GaAlO3 (R3c) by GGA-PBEsol -> V/N 9.3 Å³/atom
Al8AgCuNi2Pt4 (No. 44), +2% (001) biaxial strain by PET-OMat-S (machine-learned potential) -> V/N 14.3 Å³/atom
CsPt2Se3 (R-3m), at 6 GPa by GGA-PBEsol -> V/N 24.1 Å³/atom
magnesium zinc oxide Mg2ZnO3 (No. 187), -1.2% uniaxial deformation along [1-100] by MACE-MPA-0 (machine-learned potential) -> V/N 11.4 Å³/atom
strontium scandium tantalum oxide Sr2ScTaO6 (No. 148) by GGA-PBEsol -> V/N 13.0 Å³/atom
Ag2SiTeO6 (No. 146) by DFT-LDA -> V/N 11.8 Å³/atom
zincblende ZnS (No. 216), +0.8% (001) biaxial strain by DFT-LDA -> V/N 18.7 Å³/atom [experiment: unstrained ZnS (F-43m): volume = 19.84 Å³/atom (diffraction)]
lead mercury telluride PbHgTe2 (No. 166), pressure: 2 GPa by GGA-PBE -> V/N 30.7 Å³/atom
Fe2CoPd (P4/mmm), -0.8% uniaxial strain along [100] by MACE-MPA-0 (machine-learned potential) -> V/N 12.9 Å³/atom
PtPd2 intermetallic (No. 164) by AM05 -> V/N 14.5 Å³/atom
indium aluminum oxide InAlO3 (No. 8) by GGA-PBE -> V/N 11.8 Å³/atom
TiNbRu2 intermetallic (No. 123) by AM05 -> V/N 14.7 Å³/atom